DFT results

[GFN1-xTB (tight binding)] WMo3Se8 (Pmm2) (remark: doubtful: it relaxed to a cell whose proportions differ from the given one's by over 8%): calculated band gap = 1.10 eV
[DFT (PBE)] B1 silver chloride: E_f = -0.48 eV atom⁻¹; vs observed: formation enthalpy -127.07 kJ/mol (298.15 K)
[DFT (PBEsol)] WMo (R3), -3.6% (101̄0) biaxial strain: electronic DOS in a window of about ±0.2 eV centered on the Fermi energy = 0.541 states/eV per atom, E(ε) − E(0) = 58.18 meV atom⁻¹, average in-plane normal stress (+ tensile, − compressive) = -16.43 GPa
[SevenNet-0 (machine-learned potential)] TiTaGe₂Si₂ (C2): E_f = -0.44 eV atom⁻¹
[DFT (r2SCAN)] CuTaS₃ (Pnma), +0.5% (001) biaxial strain: calculated min. direct gap = 0.683 eV; vs observed: unstrained CuTaS3 (Pnma): band gap 1.24 eV (photoluminescence)
[DFT-LDA] ScGaN₂ (Cm), -1.5% (001) biaxial strain: average electron effective mass = 0.71 m₀
[DFT (PBE)] PbZnS2 (R-3m): a-axis length = 3.893 Å, lattice parameter c = 19.56 Å, mass density = 6.536 g/cm3, mean distance to the closest neighbouring atom = 2.701 Å, smallest first-neighbour distance of zinc = 2.616 Å, first-shell Zn bond distance (max.) = 2.616 Å
[DFT (r2SCAN)] CsBa₂V₃O₁₀ (P4/mmm): magnetic moment per atom = 0.00 μ_B/atom